Simulation summary

According to N12, Co3PdC (Pm-3m) has a magnetization M of 0.61 μB per atom.

According to DFT (r2SCAN), Ru2TiZrN4 (Pmmm) has an atomic volume of 10.3 Å3/atom.

At the DD-r²SCANH level, MgH4O2Br2 (C2/m) (with the lattice vectors of MgH4O2I2) shows a computed smallest valence-to-conduction band gap at the same k-point of 7.578 eV.

According to r²SCAN+SOC, MoVGe4 (C2/m) has a density of states within about 0.2 eV of the Fermi energy of 0.380 states/eV per atom.

At the DFT (r2SCAN) level, SrCaSc4O8 (F-43m) shows a hole effective mass (harmonic mean over directions) of 1.603 m0, an ω_max(Γ) of the simulation cell of 648.2 cm⁻¹ and a mixing enthalpy with respect to Fd-3m CaSc2O4 and Fd-3m SrSc2O4 of 3.454 meV/atom.

According to optB88-vdW, AlZn3 (C2/m) ((010)-plane biaxial strain: -2%) (remark: doubtful: the k-mesh, or the interpolation on it, may be too coarse) has an atomic volume of 15.1 Å3/atom.

According to hybrid DFT (HSE06), VBa2O4 (I4/mmm) ((100)-plane biaxial strain: +1%) has an atomic volume of 15.3 Å3/atom.

According to DFT (r2SCAN), Fe2CaSi2 (I4/mmm) has a unit cell dimension a of 3.852 angstrom, a unit cell dimension c of 10.51 angstrom, a density of 4.427 g/cc, an average nearest-neighbor distance of 2.495 angstrom, a d_min(Fe–first shell) of 2.370 angstrom and a largest Fe–ligand distance in the first coordination shell of 2.370 angstrom. In experiments on it, a = 3.939 Å (powder X-ray diffraction).

At the hybrid DFT (HSE06) level, AlNiTa (P-6m2) (with the lattice vectors of TaNiGa) shows a computed band gap of 0.00 eV.

At the MACE-MPA-0 (machine-learned potential) level, RuLaSrBaO6 (R3) (under uniaxial strain of +3% in the [11-20] direction) (remark: not the ground state; without LO-TO splitting) shows a highest optical phonon frequency at Γ of 685 cm⁻¹.

At the DFT (r2SCAN) level, GaIr2Mg (P4/mmm) ((100)-plane biaxial strain: -0.75%) shows a density of states within about 0.2 eV of the Fermi energy of 0.247 states/eV per atom, a ⟨v_F⟩ of 9.669 10⁵ m/s, an E_strain of 1.996 meV/atom and a mean in-plane stress σ_∥ (positive = tensile) of -3.050 GPa.

At the PET-MAD-S 1.6 (machine-learned potential) level, V2TiSi2 (P4/mbm) shows a lowest ω_opt(Γ) (< 0 if imaginary) of 163.1 cm⁻¹.

At the hybrid DFT (HSE06) level, MoV2Si (P42/mmc) shows a density of states within about 0.2 eV of the Fermi energy of 0.295 states/eV per atom.

At the PET-OMat-S (machine-learned potential) level, KNa2ZnH5 (Immm) shows a G_Hill of 19.02 GPa, a VRH Young's modulus of 46.51 GPa, a Hill-averaged Poisson ratio of 0.223, a v_L (polycrystal) of 4.963 km s⁻¹, a v_t (polycrystal) of 2.964 km s⁻¹ and a Debye temperature Θ_D from the average sound velocity of 412.7 K.

According to DFT-PBEsol, GaAlAsSb (R3m) (-3% biaxial strain in the (0001) plane) has an atomic volume of 24.7 Å3/atom.

According to DFT-PBEsol, BaLiAs (P-6m2) (remark: without LO-TO splitting) has a highest optical phonon frequency at Γ of 363 cm⁻¹.

At the r²SCAN+SOC level, VWC2 (Pmm2) shows an atomic volume of 9.8 Å3/atom.

According to r²SCAN-L, Hf2CoCuGe2 (P3m1) has an atomic volume of 15.7 Å3/atom.

According to LAK, RhPt2 (P-3m1) has an atomic volume of 15.6 Å3/atom.

According to DFT (r2SCAN), GaAlTeSSe (P1) has a hole effective mass (harmonic mean over directions) of 0.831 m0, an ω_max(Γ) of the simulation cell of 476.2 cm⁻¹ and a mixing enthalpy with respect to Cm GaAlS2Se and Cm GaAlTe2Se of 12.70 meV/atom.

According to DFT (r2SCAN), Sn6STe5 (P-3m1) (-1.5% biaxial strain in the (10-10) plane) has an atomic volume of 30.4 Å3/atom.

At the DFT (r2SCAN) level, ordered Hg0.375Cd0.625S (R3m) shows a density of 5.752 g/cc, an average nearest-neighbor distance of 2.550 angstrom, a unit cell dimension a of 4.173 angstrom, a unit cell dimension c of 81.58 angstrom and a mean Hg-site bond distance (CN = 4) of 2.564 angstrom.

According to OFR2, GaIr2Hf (Fmmm) has an atomic volume of 15.4 Å3/atom.

At the DFT (LDA) level, AlNiAgMg (F-43m) shows a density of states within about 0.2 eV of the Fermi energy of 0.352 states/eV per atom and a ⟨v_F⟩ of 9.038 10⁵ m/s.

According to rVV10, TeSe2 (C2) (-3% uniaxial strain along [010]) (remark: doubtful: it relaxed to a cell whose proportions differ from the given one's by over 8%; without LO-TO splitting) has a highest optical phonon frequency at Γ of 164 cm⁻¹.

According to revTPSS, AgPdLaCa (F-43m) has a computed band gap of 0.00 eV.

According to DFT (r2SCAN), In2Ga2AsSb2P (Pm) has an atomic volume of 27.9 Å3/atom.

At the BLYP level, AgSbSe2S (Cmc21) (remark: doubtful: it includes the strain energy of another functional's geometry) shows a ΔE_f of 0.03 eV atom⁻¹.

At the r²SCAN+D3(BJ) level, La2Mg (Cmcm) shows a density of states within about 0.2 eV of the Fermi energy of 1.109 states/eV per atom.

According to DFT-PBEsol, Ga4NAs2Sb (I-42m) (at a pressure of 0.5 GPa) has a lowest ω_opt(Γ) (< 0 if imaginary) of 74.24 cm⁻¹.

According to optB88-vdW, 3R-WSe2 (R3m) (+1% biaxial strain in the (0001) plane) has an atomic volume of 21.8 Å3/atom. As measured, unstrained WSe2 (P63/mmc) has a volume of 20.15 Å³/atom (diffraction).

According to optB88-vdW, Y2SrP (R-3m) has a density of states within about 0.2 eV of the Fermi energy of 1.062 states/eV per atom and a ⟨v_F⟩ of 2.217 10⁵ m/s.